With PBE, we obtain for Ag₅PS₄Cl₂ (#38) (+1.6% biaxial strain in the (010) plane) a lowest optical phonon frequency at Γ (imaginary shown as negative) of 17.22 cm⁻¹, an average ε∞ of 6.137 and an orientationally averaged refractive index in the long-wavelength limit of 2.477.
Calculations on VTaCSi (#160) (-2% uniaxial strain along [0001]) with PET-MAD-S 1.6 (machine-learned potential) yield a mean atomic volume of 12.6 Å³/atom.
Calculations on ThFe2 (Fd-3m) (at 3 GPa) with LDA (VWN) yield a net magnetic moment μ of 1.02 μB/atom.
With MACE-MPA-0 (machine-learned potential), we obtain for SrCaSn₂O₆ (#225) a mean atomic volume of 13.7 Å³/atom.
Calculations on hafnium germanate (#65) with PBEsol yield a computed direct gap Eg,dir of 1.494 eV.
Calculations on bcc molybdenum with PBEsol yield an electronic DOS in a window of about ±0.2 eV centered on the Fermi energy of 0.622 states/eV per atom, an average vF of 8.043 10⁵ m/s, an isotropically averaged Drude plasma energy of 8.841 eV and a ρ × λ (directional average) of 5.840 10⁻¹⁶ Ω m². Experimentally, Mo (Im-3m) has a plasma energy of 7.5 eV. Experimentally, Mo (Im-3m) has a product of resistivity and mean free path of 7.7 10⁻¹⁶ Ω m² (film, 295 K, by Fuchs' model, Fuchs-Sondheimer fit of resistivity against thickness).
With PBE+U, we obtain for Na₂V₄O₉ (#12) an E_f of -2.40 eV per atom.
With r2SCAN, we obtain for hawleyite (cadmium sulfide) (at 8 GPa) a computed E_gap of 1.77 eV. Experimentally, CdS (sphalerite, F-43m) at ambient pressure has a band gap of 2.42 eV (298 K).